First-principles data

We ran r2SCAN on MgZn3S3Te (P3m1) and found that its average volume per atom is 22.5 Å³ per atom.
When Cu2ZnGeS2Te2 (C2) ((001) plane strained biaxially by -1.2%) is calculated with r2SCAN, the average volume per atom is 22.2 Å³ per atom.
We ran PET-OMAD-S (machine-learned potential) on ordered Y2Si0.5Ge0.5Te (Imma) (Imma-ordered, unlike-pair fraction 62%) and found that its average volume per atom is 26.3 Å³ per atom.
We ran PBEsol on ZnPtF6 (R-3) and found that its average volume per atom is 12.5 Å³ per atom. In experiments on ZnPtF6 (R-3), the volume is 12.37 Å³/atom (diffraction).
We ran MACE-MPA-0 (machine-learned potential) on ordered Sr0.5Ca0.5TiO3 (P4/mmm) and found that its average volume per atom is 12.0 Å³ per atom.
When Ta16AgAu (C2/m) is calculated with PBEsol, the average volume per atom is 17.6 Å³ per atom.
When YCoZn4 (F-43m) (P = 7.5 GPa) is calculated with r2SCAN, the average volume per atom is 14.3 Å³ per atom.
When Mn2Co3Al (P-3m1) is calculated with SOGGA, the average volume per atom is 11.0 Å³ per atom.